Computed values

Q: What does PET-OMat-S (machine-learned potential) give for ordered Ta0.2Nb0.8N [P-6m2, no. 187] (under biaxial strain of +0.5% in the (0001) plane)?
A: The strain energy per atom is 1.205 meV per atom and the average in-plane stress (tensile positive) is 3.476 GPa.

Q: What does optB86b-vdW give for AuGaAl [F-43m] (on the lattice of CuGaAl)?
A: The density of electronic states g(E) within roughly 0.2 eV on either side of the Fermi level is 0.263 states/eV per atom and the mean Fermi velocity ⟨vF⟩ is 11.98 10⁵ m/s.

Task: estimate the r2SCAN result for Ta3RuO8 [Cm, no. 8] (external pressure of 6 GPa).
Answer: a-axis length 12.28 Å, length of lattice vector b 3.991 Å, lattice constant c 6.561 Å, ρ 8.477 g/cm3, nearest-neighbor distance averaged over all atoms 1.914 Å and average Ru-site bond length (7 nearest neighbors) 2.115 Å

Task: estimate the PBE result for Zr2ScKO6 [P4/mmm, no. 123].
Answer: atomic volume 13.7 Å3/atom

Task: estimate the PBEsol result for Hf2LaKO6 [Amm2, no. 38].
Answer: hole effective mass (harmonic mean over directions) 1.329 m_e

Q: What does PBE give for ZrO2 [Fm-3m, no. 225] (at the lattice parameters of CeO2)?
A: The hole effective mass (harmonic mean over directions) is 0.716 m_e, the stiffness matrix element C11 is 306.7 GPa, the stiffness matrix element C12 is -24.58 GPa and the stiffness matrix element C44 is -8.90 GPa.
In the lab, unstrained ZrO2 (cubic, Fm-3m) shows a C11 of 410 GPa (single crystal), a C12 of 110 GPa (single crystal, Y2O3-stabilised, 4-20 wt% Y2O3) and a C44 of 60 GPa (single crystal, Y2O3-stabilised, 4-20 wt% Y2O3).

Task: estimate the PET-OMat-S (machine-learned potential) result for Ni6SiTe2 [I4mm, no. 107].
Answer: arithmetic mean of the Voigt and Reuss shear moduli 43.43 GPa, Hill Young's modulus EH 116.0 GPa, stiffness matrix element C11 179.6 GPa, stiffness matrix element C12 63.16 GPa, stiffness matrix element C13 104.5 GPa and stiffness matrix element C33 156.0 GPa

Task: estimate the PBE result for AlRe [P4/mmm, no. 123] (at the lattice parameters of MnAl).
Answer: nearest-neighbor distance averaged over all atoms 2.615 Å and average Re-site bond length (12 nearest neighbors) 2.660 Å

Task: estimate the PBE+D3(BJ) result for TiSTe [P63mc, no. 186].
Answer: stiffness matrix element C44 7.47 GPa and VRH Poisson's ratio 0.338

Task: estimate the PET-OMat-S (machine-learned potential) result for Ga2AgTi [P4/mmm, no. 123] (remark: without LO-TO splitting).
Answer: ω_max(Γ) 242 cm⁻¹

Task: estimate the r2SCAN result for inverse perovskite InLa3N (under biaxial strain of -1% in the (001) plane).
Answer: ρ 6.776 g/cm3, nearest-neighbor distance averaged over all atoms 2.762 Å, minimum distance from In to its nearest neighbors 3.597 Å, largest In–ligand distance in the first coordination shell 3.625 Å and lattice strain Δd/d0 of the (001) planes 0.567 %
In the lab, unstrained InLa3N (cubic, Pm-3m) shows a density of 6.821 g/cm³ (calculated from X-ray lattice parameter).

Q: What does AM05 give for CsCl-type AuY?
A: The atomic volume is 22.3 Å3/atom.
Experiment gives AuY (Pm-3m) a volume of 22.54 Å³/atom (diffraction).